Calculations on tetragonal Ca2RhGaN (P4/mmm, tetragonal) with GGA-PBEsol (remark: without LO-TO splitting) yield a highest-frequency Γ mode without LO–TO splitting of 751 cm-1.
Calculations on rhombohedral Sn3Ge3C4 (R3m, rhombohedral) with r2SCAN meta-GGA (remark: without LO-TO splitting) yield a highest-frequency Γ mode without LO–TO splitting of 905 cm-1.
Calculations on tetragonal SiGe3O8 (P-4, tetragonal) (+2.4% biaxial strain in the (001) plane, other dimensions held) with rigid-ion Morse (force field) (remark: doubtful; without LO-TO splitting) yield a highest-frequency Γ mode without LO–TO splitting of 1020 cm-1.
With GFN1-xTB (tight binding), we obtain for skippenite (Bi2Se2Te) (R-3m, rhombohedral) (+1.5% biaxial strain in the (0001) plane) (remark: without LO-TO splitting) a highest-frequency Γ mode without LO–TO splitting of 202 cm-1. Experiment gives unstrained Bi2Se2Te (rhombohedral tetradymite-type, R-3m) a highest zone-centre phonon of 159 cm⁻¹ (300 K, polarised micro-Raman).
With GGA-PBEsol, we obtain for monoclinic Sr2Ag2HfSe5 (C2/m, monoclinic) (remark: without LO-TO splitting) a highest-frequency Γ mode without LO–TO splitting of 207 cm-1.
Calculations on trigonal BaTeWO6 (P3, trigonal) with GGA-PBEsol (remark: without LO-TO splitting) yield a highest-frequency Γ mode without LO–TO splitting of 872 cm-1.
With GGA-PBEsol, we obtain for cubic BaCaAuAs (F-43m, cubic) (remark: without LO-TO splitting) a highest-frequency Γ mode without LO–TO splitting of 137 cm-1.
With PET-OMat-S (machine-learned potential), we obtain for rhombohedral CsNa2InCl6 (R3, rhombohedral) (remark: without LO-TO splitting) a highest-frequency Γ mode without LO–TO splitting of 251 cm-1.
With EAM (force field), we obtain for orthorhombic TiAu5 (Cmmm, orthorhombic) (at 10 GPa) (remark: without LO-TO splitting) a highest-frequency Γ mode without LO–TO splitting of 220 cm-1.
With HSE06 hybrid DFT, we obtain for tetragonal BaFe2PAs (I4mm, tetragonal) (remark: without LO-TO splitting) a highest-frequency Γ mode without LO–TO splitting of 431 cm-1.
With r2SCAN meta-GGA, we obtain for rhombohedral MgCd2ZnTe4 (R3m, rhombohedral) (remark: without LO-TO splitting) a highest-frequency Γ mode without LO–TO splitting of 269 cm-1.
Calculations on monoclinic SrTiP2O8 (C2/m, monoclinic) with r2SCAN meta-GGA (remark: without LO-TO splitting) yield a highest-frequency Γ mode without LO–TO splitting of 1197 cm-1.
Calculations on TaAuPtPd (I-4m2) with SevenNet-0 (machine-learned potential) (remark: without LO-TO splitting) yield a highest-frequency Γ mode without LO–TO splitting of 166 cm-1.
With GGA-PBEsol, we obtain for CaZnSi2N4 (I-4) (remark: without LO-TO splitting) a highest-frequency Γ mode without LO–TO splitting of 887 cm-1.
With GGA-PBEsol, we obtain for cubic BaSrAgBi (F-43m, cubic) (at 6 GPa) (remark: without LO-TO splitting) a highest-frequency Γ mode without LO–TO splitting of 120 cm-1.
Calculations on Mn2PdGe (P4/mmm) with GGA-PBEsol (remark: without LO-TO splitting) yield a highest-frequency Γ mode without LO–TO splitting of 270 cm-1.
Calculations on cubic TaCo2Al (Fm-3m, cubic) (-2.25% biaxial strain in the (001) plane) with EAM (force field) (remark: without LO-TO splitting) yield a highest-frequency Γ mode without LO–TO splitting of 281 cm-1.
Calculations on orthorhombic CoPt2 (Immm, orthorhombic) with GGA-PBEsol (remark: without LO-TO splitting) yield a highest-frequency Γ mode without LO–TO splitting of 198 cm-1.
With PET-OMAD-S (machine-learned potential), we obtain for Pt2Ge2TeS (P21) (at 20 GPa) (remark: without LO-TO splitting) a highest-frequency Γ mode without LO–TO splitting of 354 cm-1.
With r2SCAN meta-GGA, we obtain for WFe5 (P-62m) (on the lattice of WNi5) (remark: doubtful; without LO-TO splitting) a highest-frequency Γ mode without LO–TO splitting of 391 cm-1.
Calculations on cubic Ba2AlNbO6 (Fm-3m, cubic) (+3% uniaxial strain along [111]) with r2SCAN meta-GGA (remark: without LO-TO splitting) yield a highest-frequency Γ mode without LO–TO splitting of 741 cm-1.
With r2SCAN+rVV10, we obtain for Hf2Pt2Se7Te (P3m1) (at 4 GPa) (remark: without LO-TO splitting) a highest-frequency Γ mode without LO–TO splitting of 236 cm-1.
With GGA-PBEsol, we obtain for cubic MnAlTe (F-43m, cubic) (on the lattice of MnRhTe) (remark: without LO-TO splitting) a highest-frequency Γ mode without LO–TO splitting of 290 cm-1.
With GGA-PBEsol, we obtain for rhombohedral ZrRuSi2 (R-3m, rhombohedral) (remark: without LO-TO splitting) a highest-frequency Γ mode without LO–TO splitting of 383 cm-1.